DFT results

Task: estimate the LDA result for ZnMoO4 (P-1) (remark: of the electrons alone, at long wavelengths).
Answer: optical index n 1.98 and optical birefringence 0.0759

Task: estimate the BLYP result for calcite-type FeBO3.
Answer: volume 9 Å3/atom
In experiments on it, the volume is 8.95 Å³/atom (diffraction).

Task: estimate the revTPSS result for phenacite (Be2SiO4).
Answer: lattice parameter a 12.543 Å and lattice parameter c 8.273 Å
When it is measured, a = 12.472, c = 8.252 Å (phenacite).

Q: What does optB86b-vdW give for ThSi2 (P6/mmm, hexagonal)?
A: The lattice parameter a is 4.125 Å and the lattice parameter c is 4.143 Å.
Experimentally, ThSi2 (P6/mmm) has a = 4.136, c = 4.126 Å (AlB2 type, high-temperature phase).